DFT results

Task: estimate the MACE-MPA-0 (machine-learned potential) result for ordered W0.5Mo0.5Pt in Pmm2 (remark: without LO-TO splitting).
Answer: top optical phonon 179 cm⁻¹

Task: estimate the MACE-MPA-0 (machine-learned potential) result for PbMgZr2O6 in P4/mmm (remark: without LO-TO splitting).
Answer: top optical phonon 812 cm⁻¹

Q: What does GFN1-xTB (tight binding) give for Ga3Al3As5Sb in P3m1 ((0001) plane strained biaxially by -2%) (remark: without LO-TO splitting)?
A: The top optical phonon is 358 cm⁻¹.

Q: What does SevenNet-0 (machine-learned potential) give for Pt3Zn3Sn2 in Pm (remark: without LO-TO splitting)?
A: The top optical phonon is 217 cm⁻¹.

Task: estimate the rev-vdW-DF2 result for cubic BaF2 in Fm-3m (remark: doubtful; without LO-TO splitting).
Answer: top optical phonon 270 cm⁻¹
As measured, it has a highest zone-centre phonon of 240.9 cm⁻¹ (fluorite, single crystal, 300 K, Raman spectroscopy).

Task: estimate the CHGNet 0.3.0 (machine-learned potential) result for WNbO4 in Pmmm (remark: doubtful: it relaxed to a cell whose proportions differ from the given one's by over 8%; without LO-TO splitting).
Answer: top optical phonon 508 cm⁻¹

Q: What does MACE-MPA-0 (machine-learned potential) give for LaNi4Au in P-6m2 (remark: without LO-TO splitting)?
A: The top optical phonon is 238 cm⁻¹.

Q: What does GGA-PBEsol give for Pt3Au in Pm-3m (remark: without LO-TO splitting)?
A: The top optical phonon is 186 cm⁻¹.

Q: What does SevenNet-l3i5 (machine-learned potential) give for Ga-I ((100) plane strained biaxially by +3.6%) (remark: without LO-TO splitting)?
A: The top optical phonon is 170 cm⁻¹.
Measurements on unstrained Ga (Cmce) find a highest zone-centre phonon of 246 cm⁻¹ (Raman scattering).

Task: estimate the GGA-PBE result for CaGa2As2 in R-3m (under uniaxial strain of +2% in the [11-20] direction, other dimensions fixed) (remark: without LO-TO splitting).
Answer: top optical phonon 259 cm⁻¹

Task: estimate the GGA-PBE result for Nb2SiN in P4/mmm (remark: without LO-TO splitting).
Answer: top optical phonon 494 cm⁻¹

Task: estimate the GGA-PBEsol result for tetragonal PbTiO3 in P4mm (uniaxial strain ∥ [110]: +1.5%) (remark: without LO-TO splitting).
Answer: top optical phonon 630 cm⁻¹
Experimentally, unstrained PbTiO3 (tetragonal, P4mm) has a highest zone-centre phonon of 794 cm⁻¹ (single crystal, A1(LO3) mode, Raman).

Task: estimate the rVV10 result for NbRuSb in F-43m (on the lattice of NbCoSb) (remark: without LO-TO splitting).
Answer: top optical phonon 266 cm⁻¹

Q: What does SevenNet-l3i5 (machine-learned potential) give for ZnGeN2 in R3m (remark: without LO-TO splitting)?
A: The top optical phonon is 755 cm⁻¹.
In experiments on ZnGeN2 (Pna21), the highest zone-centre phonon is 785.9 cm⁻¹ (single crystal, polarized micro-Raman).

Task: estimate the MACE-MPA-0 (machine-learned potential) result for SnSiO4 in P63mc (remark: without LO-TO splitting).
Answer: top optical phonon 1084 cm⁻¹

Q: What does r²SCAN give for InAl2BP4 in P3m1 (uniaxial strain ∥ [0001]: -0.75%) (remark: without LO-TO splitting)?
A: The top optical phonon is 702 cm⁻¹.

Task: estimate the MACE-MPA-0+D3(BJ) (machine-learned potential) result for CaZnO2 in P-4m2 (+1.5% biaxial strain in (001), no Poisson relaxation) (remark: without LO-TO splitting).
Answer: top optical phonon 442 cm⁻¹

Q: What does GGA-PBE give for CaCu2O2 in I41/amd (at the lattice parameters of SrCu2O2) (remark: without LO-TO splitting)?
A: The top optical phonon is 522 cm⁻¹.

Task: estimate the GGA-PBEsol result for Zn3SSe2 in P3m1 (+1% uniaxial strain along [1-100], other dimensions held) (remark: without LO-TO splitting).
Answer: top optical phonon 305 cm⁻¹

Q: What does GGA-PBE give for LaZnPO in P4/nmm ((100) plane strained biaxially by +1%) (remark: without LO-TO splitting)?
A: The top optical phonon is 432 cm⁻¹.

Task: estimate the GGA-PBEsol result for rocksalt CoH (remark: without LO-TO splitting).
Answer: top optical phonon 745 cm⁻¹

Q: What does DFT-LDA give for CsNaMgSe2 in P-4m2 (remark: without LO-TO splitting)?
A: The top optical phonon is 263 cm⁻¹.

Task: estimate the PW91 result for RbLaCuO3 in Imm2 (remark: without LO-TO splitting).
Answer: top optical phonon 504 cm⁻¹

Q: What does Stillinger-Weber (force field) give for an isolated sheet of ordered WSe1.5S0.5 (-1% equibiaxial in-plane strain) (remark: without LO-TO splitting)?
A: The top optical phonon is 456 cm⁻¹.

Q: What does PET-OMat-S (machine-learned potential) give for Na2CdSn in P63/mmc (remark: without LO-TO splitting)?
A: The top optical phonon is 157 cm⁻¹.

Task: estimate the PBE+D3(BJ) result for HfPtS4 in P2/m ((100) plane strained biaxially by -3.6%) (remark: without LO-TO splitting).
Answer: top optical phonon 360 cm⁻¹

Task: estimate the PBE+D3(BJ) result for MoSTe in R3m ((0001) plane strained biaxially by -3%) (remark: without LO-TO splitting).
Answer: top optical phonon 425 cm⁻¹

Task: estimate the PET-MAD-S 1.6 (machine-learned potential) result for WN in P63mc ((0001) plane strained biaxially by -2.4%) (remark: without LO-TO splitting).
Answer: top optical phonon 712 cm⁻¹

Q: What does PET-MAD-S 1.6 (machine-learned potential) give for ScAl2BSb4 in P3m1 (remark: without LO-TO splitting)?
A: The top optical phonon is 507 cm⁻¹.

Task: estimate the GGA-PBEsol result for CsKPtF6 in F-43m (remark: without LO-TO splitting).
Answer: top optical phonon 571 cm⁻¹

Q: What does GGA-PBEsol give for ordered Hf0.75Zr0.25O2 in P-42m (remark: without LO-TO splitting)?
A: The top optical phonon is 711 cm⁻¹.

Q: What does PBE+D3(BJ) give for ZnHgI4 in P-4m2 (-1.6% uniaxial strain along [100]) (remark: without LO-TO splitting)?
A: The top optical phonon is 198 cm⁻¹.